According to r2SCAN+rVV10, K2Sb4S7 [C2/c] has a calculated smallest direct gap including spin–orbit coupling (SOC) of 1.80 eV. At the r2SCAN+rVV10 level, TeSeO [P21/m] shows a calculated smallest direct gap including spin–orbit coupling (SOC) of 1.56 eV. At the r2SCAN meta-GGA level, ilmenite-type SnMgO3 shows a calculated smallest direct gap including spin–orbit coupling (SOC) of 3.73 eV. At the r2SCAN meta-GGA level, ScWN3 [P21/m] shows a calculated smallest direct gap including spin–orbit coupling (SOC) of 2.02 eV. At the r2SCAN meta-GGA level, Sn2Zn3O7 [Cmc21] shows a calculated smallest direct gap including spin–orbit coupling (SOC) of 1.88 eV. At the r2SCAN meta-GGA level, HfMgO3 [R3c] shows a calculated smallest direct gap including spin–orbit coupling (SOC) of 5.89 eV. According to r2SCAN meta-GGA, LuTa3O9 [P21/m] has a calculated smallest direct gap including spin–orbit coupling (SOC) of 4.01 eV. According to r2SCAN meta-GGA, Sn2MgO5 [Cmcm] has a calculated smallest direct gap including spin–orbit coupling (SOC) of 2.77 eV. According to r2SCAN meta-GGA, SnB4S7 [Pmn21] has a calculated smallest direct gap including spin–orbit coupling (SOC) of 2.64 eV. At the r2SCAN+rVV10 level, TlBr [Cmcm] shows a calculated smallest direct gap including spin–orbit coupling (SOC) of 2.17 eV. As measured, TlBr (Pm-3m) has a smallest direct gap of 3.05 eV (optical). According to r2SCAN+rVV10, AlGeTe [R-3m] has a calculated smallest direct gap including spin–orbit coupling (SOC) of 0.83 eV. At the r2SCAN meta-GGA level, SrSiTeO6 [P312] shows a calculated smallest direct gap including spin–orbit coupling (SOC) of 4.50 eV. At the r2SCAN meta-GGA level, Ga2BaSb2O7 [R32] shows a calculated smallest direct gap including spin–orbit coupling (SOC) of 3.84 eV. According to r2SCAN+rVV10, Zn2MgTe3 [Cc] has a calculated smallest direct gap including spin–orbit coupling (SOC) of 1.92 eV. According to r2SCAN meta-GGA, SnCdCu2Se2S2 [C2] has a calculated smallest direct gap including spin–orbit coupling (SOC) of 0.12 eV. According to r2SCAN meta-GGA, V2SnBaO8 [C2/m] has a calculated smallest direct gap including spin–orbit coupling (SOC) of 3.94 eV. According to r2SCAN+rVV10, α-MoHg2O4 has a calculated smallest direct gap including spin–orbit coupling (SOC) of 1.95 eV. At the r2SCAN+rVV10 level, Pt3Cs2Se4 [Fmmm] shows a calculated smallest direct gap including spin–orbit coupling (SOC) of 1.51 eV. According to r2SCAN meta-GGA, Ba2BiSbO6 [R-3] has a calculated smallest direct gap including spin–orbit coupling (SOC) of 3.05 eV. According to r2SCAN+rVV10, Hg3AsS4Cl [P63mc] has a calculated smallest direct gap including spin–orbit coupling (SOC) of 2.09 eV. According to r2SCAN meta-GGA, Ca4BiPO [I4mm] has a calculated smallest direct gap including spin–orbit coupling (SOC) of 1.13 eV. According to r2SCAN+rVV10, ScSbSe3 [R3m] has a calculated smallest direct gap including spin–orbit coupling (SOC) of 0.83 eV. According to r2SCAN+rVV10, In2Bi4S9 [P-3c1] has a calculated smallest direct gap including spin–orbit coupling (SOC) of 0.61 eV. According to r2SCAN meta-GGA, TaCa2Na3O6 [Fddd] has a calculated smallest direct gap including spin–orbit coupling (SOC) of 4.85 eV.